C6H9BF3NO (P21/c): calculated and measured properties

Volume: calculated: rVV10 8.894 Å³/atom; vdW-DF-C09 8.392 Å³/atom; r2SCAN+D3(BJ) 8.78 Å³/atom; HSE06+D3(BJ) 9.152 Å³/atom; SevenNet-l3i5+D3(BJ) (machine-learned potential) 8.848 Å³/atom | experiment: 9.22 Å³/atom (98 K, diffraction)